{"compound": "Zr₃N₄", "space_group": "R3m", "method": "PBEsol", "shear modulus G [GPa]": 67, "Young's modulus E [GPa]": 182, "experiment": "Zr3N4 (Pnma): Young's modulus 171.5 GPa (film, mean of five paired hardness and modulus readings)"}